We ran DFT-PBEsol on Mg4La4Bi3SbO2 in Amm2 and found that its V/N is 23.7 Å^3/atom.
We ran DFT-HSE06 on tetragonal YNbO4 in I41/a and found that its V/N is 12.3 Å^3/atom. Experimentally, YNbO4 (C2/c) has a volume of 12.36 Å³/atom (diffraction).
When ScZr3Cu4 in P4/mmm is calculated with DFT-PBEsol, the V/N is 16.7 Å^3/atom.
When Ba5CaAs6 in Amm2 is calculated with DFT-PBEsol, the V/N is 33.3 Å^3/atom.
When Cs2PdTeSe in Pmc21 is calculated with r²SCAN+D3(BJ), the V/N is 34.7 Å^3/atom.
When InSe2 in C2/m is calculated with rVV10, the V/N is 27.2 Å^3/atom.
We ran PET-OMat-S (machine-learned potential) on Rh3Ga2S2 in R-3m and found that its V/N is 16.3 Å^3/atom.
When Li2RhGa in F-43m is calculated with DFT-r2SCAN, the V/N is 13.1 Å^3/atom. As measured, it has a volume of 13.72 Å³/atom (diffraction).
When ScPd6Bi in P4/mmm is calculated with MACE-MPA-0 (machine-learned potential), the V/N is 17.0 Å^3/atom.
When Sc4CSe3 in I4/mmm is calculated with DFT-r2SCAN, the V/N is 18.8 Å^3/atom.
When Y4ScSb5 in I4/m is calculated with DFT-PBEsol, the V/N is 27.8 Å^3/atom.
When TiSiO4 in P63mc is calculated with r²SCAN+rVV10, the V/N is 20.5 Å^3/atom.
When MgSc6Sn in P-6m2 is calculated with DFT-PBEsol, the V/N is 22.5 Å^3/atom.
When Ti8Ru6CuAg in Fmm2 is calculated with PET-OMat-S (machine-learned potential), the V/N is 14.9 Å^3/atom.
When LiAgGa2S4 in I-4 is calculated with DFT-r2SCAN, the V/N is 20.8 Å^3/atom.
When In2TeSe in P-3m1 is calculated with DFT (LDA), the V/N is 30.9 Å^3/atom.
When Ta5W4Pt in P4/mmm is calculated with PET-OMat-S (machine-learned potential), the V/N is 17.1 Å^3/atom.
We ran r²SCAN+rVV10 on Y5AsSb4 in I4/mmm and found that its V/N is 28.6 Å^3/atom.
We ran DFT-r2SCAN on NbNO in I4_1md and found that its V/N is 13.2 Å^3/atom. When NbNO (P21/c) is measured, the volume is 10.65 Å³/atom (diffraction).
We ran DFT-PBEsol on Ni3Cu4 in C2/m and found that its V/N is 11.1 Å^3/atom.
When HgPbTe2 in P4/mmm is calculated with PET-OMat-S (machine-learned potential), the V/N is 32.5 Å^3/atom.
We ran rev-vdW-DF2 on Zr2S3OI4 in P1 and found that its V/N is 29.3 Å^3/atom.
When Ba3NiRu2Ir3Sb5As in P1 is calculated with DFT-PBEsol, the V/N is 23.4 Å^3/atom.
We ran DFT-PBEsol on Ta8HfVB12 in C2/m and found that its V/N is 10.5 Å^3/atom.
We ran DFT-r2SCAN on CuBSTe in I2_12_12_1 and found that its V/N is 17.6 Å^3/atom.
We ran DFT-PBEsol on CdCN2 in I-42d and found that its V/N is 16.7 Å^3/atom. Experimentally, CdCN2 (R-3m) has a volume of 13.10 Å³/atom (diffraction).
We ran PET-OMAD-S (machine-learned potential) on In3AlN2P2 in Cm and found that its V/N is 18.9 Å^3/atom.
When zirconium disulfide in R-3m is calculated with HSE06+D3, the V/N is 23.7 Å^3/atom.
We ran DFT-PBEsol on MgCdHgTe3 in Cm and found that its V/N is 34.0 Å^3/atom.
We ran rVV10 on Pb4Cd2O4BrCl3 in P1 and found that its V/N is 22.6 Å^3/atom.
When Rb3NiO2 in P4_2/mnm is calculated with DFT-r2SCAN, the V/N is 24.0 Å^3/atom.
When ScRh3 in Pm-3m is calculated with r²SCAN+SOC, the V/N is 14.8 Å^3/atom. Experimentally, it has a volume of 14.93 Å³/atom (diffraction).